Simulation summary

TaNbO5 (Pnma), (100) face / DFT (r2SCAN) / E_surf: 0.7 J/m2
Hf2NiGe (P2_1/m) / DFT (r2SCAN) / net spin moment: 0.0 Bohr magnetons per atom
WGe2 (Pnma) / hybrid DFT (HSE06) / calculated band gap Eg: 0.0 eV
Ti4SnO10 (P1), without spin polarization / DFT (r2SCAN) / volume: 11 Å³ per atom
RbAgHfTe3 (P21/m) / r2SCAN+rVV10 / volume: 32 Å³ per atom [expt.: volume 31.51 Å³/atom (diffraction)]
Lu2WO6 (P2/c) / G0W0 from r2SCAN (with r2SCAN's spin-orbit coupling added) / calculated Eg,dir − Eg (G0W0+SOC): 0.00 eV
AlB2-type ZrB2, dilute-limit Mo incorporation / DFT (r2SCAN) / enthalpy of solution of Mo: -0.64 eV / ΔH_sol(Mo) at saturation: 0.70 eV / Mo impurity relaxation volume Ω_rel: -5.4 Å³
YCr(BO3)2 (R-3) / DFT (r2SCAN) (remark: the magnetic order is undecided) / net spin moment: 0.0 Bohr magnetons per atom
Sc5HfN4 (C2/m), Cl at an interstitial site (Cl_i) / DFT (r2SCAN) / E_bind (single Cl interstitial): 2.20 eV / ΔV on adding one Cl atom: 10.7 Å³ / total magnetic moment of the cell with one extra Cl atom relative to the pristine cell: 0.00 μ_B
ZrWSi (Pnma), (210) surface / DFT (r2SCAN) / E_surf: 2.3 J/m2
MgZn2S3 (Cmc2_1) / hybrid DFT (HSE06) / calculated band gap Eg: 3.8 eV
CeHgV2O8 (I-4m2) / DFT (r2SCAN) / Li insertion capacity: 46 mAh/g
Rb3GeO3(NH2) (P-1) / hybrid DFT (HSE06) / calculated smallest valence-to-conduction band separation at the same k-point: 4.79 eV
L10 PtZn (P4/mmm), (100) face / r2SCAN+rVV10 / E_surf: 2.2 J/m2
half-Heusler NbIrGe / DFT (r2SCAN) / net spin moment: 0.0 Bohr magnetons per atom
Zn4BeS5 (I-4) / DFT (r2SCAN) / formation energy per atom: -1.0 eV/atom
RbAg3Cu4Al8Te16 (I-4) / HSEsol / calculated band gap Eg: 2.0 eV
Ge4SeS3 (P-1), substitutional B on the Ge site (B_Ge) / the study of a defect (r2SCAN+rVV10, against HSE06's band edges) / E_form (mid-gap Fermi level, growth conditions favoring the defect): 1.39 eV
Mg15Zn8SnSe16S8 (P1) / r2SCANh / calculated band gap Eg: 2.3 eV
ZrTi2O6 (P1) / hybrid DFT (HSE06) / calculated smallest valence-to-conduction band separation at the same k-point: 4.38 eV / calculated band gap with SOC: 4.38 eV
SrNiAl2 (Cmcm) / r2SCAN, for its lowest face / E_surf: 0.82 J/m2 / work function: 2.24 eV
hexagonal ZrO / DFT (r2SCAN) / formation energy per atom: -2.9 eV/atom
RbCeTe2 (R-3m) / DFT-PBEsol / volume: 39 Å³ per atom [expt.: volume 39.57 Å³/atom (diffraction)]
LiAlCl4 (P-42c) / DFT (r2SCAN) / density: 1.84 g cm⁻³ / energy relative to competing phases: -29 meV per atom / cohesive energy: 3.63 eV/atom